First-principles data

- ordered LuAgSe$_{1.5}$S$_{0.5}$ (Cm, monoclinic), under an applied pressure of 2 GPa: DFT-PBEsol V/N 22.4 Å³/atom
- LiO (C2/m): SCAN V/N 8.7 Å³/atom; vs observed: LiO (P63/mmc): volume = 8.37 Å³/atom (diffraction)
- La-Rh-Ga compound LaRhGa$_6$ (P4/mmm, tetragonal): DFT-r2SCAN V/N 18.7 Å³/atom
- Ca-Rh-Ga compound CaRh$_3$Ga$_2$ (P6/mmm, hexagonal): r2SCAN+SOC V/N 17.1 Å³/atom
- IrLaGeN (P4/nmm, tetragonal): DFT (LDA) V/N 16.8 Å³/atom
- RbKO2 (C2/c), +0.75% uniaxial strain along [001]: PET-MAD-S 1.6+D3(BJ) (machine-learned potential) V/N 20.0 Å³/atom
- ordered Ga$_{0.25}$Al$_{0.75}$As$_{0.25}$Sb$_{0.75}$ (Amm2, orthorhombic), under an applied pressure of 4 GPa: PET-OMAD-S (machine-learned potential) V/N 25.7 Å³/atom
- Tl2MnSnS4 (I-42m): MACE-MPA-0 (machine-learned potential) V/N 26.8 Å³/atom
- Ca3AgSn2 (P4/mmm): BEEF-vdW V/N 28.4 Å³/atom
- KH2N (Cm): DFT-r2SCAN V/N 13.6 Å³/atom; vs observed: KH2N (P21/m): volume = 13.86 Å³/atom (diffraction)
- Sr-La-Au-Ga compound SrLaAuGa (F-43m, cubic): DFT-PBEsol V/N 26.3 Å³/atom
- ScInSnAl (P-1): PET-OMat-S (machine-learned potential) V/N 21.8 Å³/atom
- SrMg2PAs (P3m1): WC V/N 23.7 Å³/atom
- HfNi4Au (F-43m): DFT-PBEsol V/N 12.7 Å³/atom
- monoclinic ZrO$_2$: PET-OMAD-S (machine-learned potential) V/N 11.6 Å³/atom; vs observed: volume = 11.72 Å³/atom (diffraction)
- InAl3As3N (Pm): DFT-r2SCAN V/N 20.2 Å³/atom
- ordered In$_{0.2}$Ga$_{0.2}$Al$_{0.6}$N (R3m, rhombohedral): PET-OMAD-S (machine-learned potential) V/N 11.6 Å³/atom
- PoSe$_2$ (C2/m, monoclinic): r2SCAN+D3(BJ) V/N 29.3 Å³/atom
- Ca$_2$FeO$_3$ (calcium iron oxide) (Immm, orthorhombic): PET-OMat-S (machine-learned potential) V/N 13.3 Å³/atom
- TaZnGaGe (I-4m2): DFT-r2SCAN V/N 15.5 Å³/atom
- Ba$_2$AlNbO$_6$ (barium aluminum niobium oxide) (Fm-3m, cubic): DFT-PBEsol V/N 12.5 Å³/atom
- Sc$_2$GeS$_4$ (R-3m, rhombohedral): r2SCAN+D3(BJ) V/N 22.6 Å³/atom
- ordered MgSe$_{0.125}$S$_{0.125}$Te$_{0.75}$ (Pm, monoclinic), +1% strain applied along the [010] axis: DFT-HSE06 V/N 31.3 Å³/atom
- ordered Sc$_{0.5}$Al$_{0.5}$N (P3m1, trigonal), under an applied pressure of 5 GPa: DFT-PBEsol V/N 11.9 Å³/atom
- Ti-Cu compound TiCu$_2$ (P6/mmm, hexagonal): DFT (LDA) V/N 12.4 Å³/atom
- HgPbSeTe (P3m1, trigonal): PET-OMat-S (machine-learned potential) V/N 38.9 Å³/atom
- Au$_4$H$_4$SeS$_3$ (Cm, monoclinic), (100)-plane biaxial strain: -2.4%: r2SCAN+D3(BJ)-ATM V/N 18.8 Å³/atom
- cubic ZnKF$_3$, (001)-plane biaxial strain: -1.5%: DFT-PBEsol V/N 13.0 Å³/atom; vs observed: unstrained ZnKF3 (Pm-3m): volume = 13.29 Å³/atom (diffraction)
- AgHg2InTe2Se2 (Fmm2): DFT (LDA) V/N 30.2 Å³/atom
- Cr-Rh compound CrRh (Pmma, orthorhombic), under an applied pressure of 2 GPa: DFT-HSE06 V/N 12.2 Å³/atom
- Sc$_4$La$_3$BiO$_{12}$ (scandium lanthanum bismuth oxide) (P1, triclinic), (001)-plane biaxial strain: -1%: DFT-PBEsol V/N 13.0 Å³/atom
- Si$_3$CN$_4$ (Pm, monoclinic): r2SCAN+D3(BJ) V/N 10.5 Å³/atom